DFT results

At the r2SCAN level, trigonal GaInN₂ (P3m1, No. 156) shows a calculated E_g of 0.54 eV. Measurements on In0.5Ga0.5N (alloy, wurtzite, P63mc) find a band gap of 1.75 eV (film, 295 K, optical absorption).
According to MACE-MPA-0 (machine-learned potential), orthorhombic GeSb₂Se₂Te₂ (Imm2, No. 44) has a softest optical mode frequency at q = 0 (negative if unstable) of -105.0 cm-1.
At the rev-vdW-DF2 level, tetragonal FeTe₂Zn (P4̄m2, No. 115) shows a net magnetic moment μ of 0.00 μB per atom.
According to HSE06@PBE, KBiHf2O6 (P4/mmm) has a calculated E_g of 3.66 eV.